Simulation summary

Compound; Space group; Case; experiment; Functional; Theoretical VBM–CBM gap [eV]
monoclinic MoWS6; P2_1, No. 4; -; -; DFT-LDA; 0.96
monoclinic MnLi2O3; -; -1.5% biaxial strain in the (001) plane; unstrained MnLi2O3 (C2/m): optical gap = 2.03 eV (roughly, at an unstated temperature, from the optical absorption edge); vdW-DF; 1.91